Within r²SCAN+rVV10, potassium lanthanum sulfide [No. 166] is found to have a static permittivity of 11.6.
Within r2SCAN meta-GGA, KSCN [Pmn21] is found to have a static permittivity of 4.2. When KSCN (Pbcm) is measured, the static permittivity is 7.9 (298 K, at 2 MHz).
K2 Pt1 Se2 [No. 71] was studied in r²SCAN+rVV10, where its static permittivity equals 8.6.
Within r²SCAN+rVV10, uranyl metaborate [No. 15] is found to have a static permittivity of 6.9.
Within r2SCAN meta-GGA, Li1 Nd1 O6 Ti2 [No. 57] is found to have a static permittivity of 92.0. In the lab, Li0.5Nd0.5TiO3 (alloy, perovskite) shows a static permittivity of 75.4 (ceramic, microwave frequency (GHz), over 98% dense, network analyser).
Within r²SCAN+rVV10, lithium trifluoroberyllate [No. 114] is found to have a static permittivity of 3.1.
B2 K1 Nb1 O6 [No. 8] was studied in r²SCAN+rVV10, where its static permittivity equals 13.2.
Within r2SCAN meta-GGA, RbCaIrH6 [P63mc] is found to have a static permittivity of 7.4.
Within r2SCAN meta-GGA, O6 Sc1 Sn2 Ta1 [No. 160] is found to have a static permittivity of 31.0.
zinc hexafluorostannate [No. 148] was studied in r2SCAN meta-GGA, where its static permittivity equals 5.9.
O7 P1 V1 Zr1 [No. 14] was studied in r2SCAN meta-GGA, where its static permittivity equals 8.3.
brannerite-type zinc metavanadate was studied in r²SCAN+rVV10, where its static permittivity equals 22.0. Experimentally, it has a static permittivity of 14.6 (polycrystal, microwave dielectric measurement).
RuSi4P4 [P1] was studied in r2SCAN meta-GGA, where its static permittivity equals 16.4.
Cs1 Lu1 O2 [No. 146] was studied in r2SCAN meta-GGA, where its static permittivity equals 6.8.
Nb1 O6 Rb1 W1 [No. 19] was studied in r2SCAN meta-GGA, where its static permittivity equals 7.6.
Within r2SCAN meta-GGA, tricalcium tungstate [No. 146] is found to have a static permittivity of 15.4. Measurements on Ca3WO6 (P21/c) find a static permittivity of 15.3 (polycrystal, microwave dielectric measurement).